Q: What does BEEF-vdW give for Pb2CdSeO6 (space group Fm-3m)?
A: The average volume per atom is 14 A^3/atom.

Q: What does PBEsol+DMFT give for Fe4Ni2GaSn (space group P-4m2)?
A: The largest screened d-shell local moment in the paramagnetic phase is 2.427 μB and the largest instantaneous d-electron local moment is 2.662 μB.

Task: estimate the mBEEF result for Ca2BiNbO6 (space group C2/m) (-2% [010] uniaxial strain).
Answer: effective mass of electrons 0.48 m0

Q: What does DFT-HSE06 give for Cu7Pb (space group I4/mmm) (remark: doubtful: it relaxed to a cell whose proportions differ from the given one's by over 8%)?
A: The ΔH_f is 0.1 eV per atom.

Task: estimate the DFT-PBEsol result for SrSiCl6 (space group Fm-3m).
Answer: effective mass of electrons 0.47 m0

Task: estimate the DFT-HSE06 result for Ga2Al3N5 (space group Imm2).
Answer: calculated minimum direct band gap 4.455 eV
When Ga2Al3N5 (alloy, P63mc) is measured, the band gap is 5.0 eV (film, 10 K, band-edge photoluminescence peak).

Task: estimate the DFT-PBEsol result for Zn3CuO4 (space group P-43m).
Answer: net magnetic moment μ 0.1 μB per atom

Task: estimate the G0W0+BSE result for C20H14N4 (space group P-1) (P = 6 GPa).
Answer: n at 589 nm including e–h interaction 2.233

Task: estimate the DFT-r2SCAN result for ordered Hf0.25Zr0.25Ti0.5Si2 (space group Pm).
Answer: unit-cell edge length a 7.215 Å, lattice parameter b 3.608 Å, unit cell dimension c 7.323 Å, mass per unit volume 5.301 g cm⁻³, average nearest-neighbor distance ⟨d_NN⟩ 2.523 Å and conventional-cell β 104.2 degrees

Q: What does DFT-PBEsol give for Bi2Si2O7 (space group C2/m)?
A: The minimum optical phonon frequency ω_min at the Γ point (imaginary modes negative) is 59.11 cm-1.

Q: What does PET-MAD-S 1.6 (machine-learned potential) give for GaAl4BAs6 (space group P3m1) (remark: without LO-TO splitting)?
A: The top zone-centre optical mode is 627 cm-1.

Task: estimate the DFT-HSE06 result for Zn3STe2 (space group P3m1) (+1% [1-100] uniaxial strain).
Answer: effective mass of electrons 0.18 m0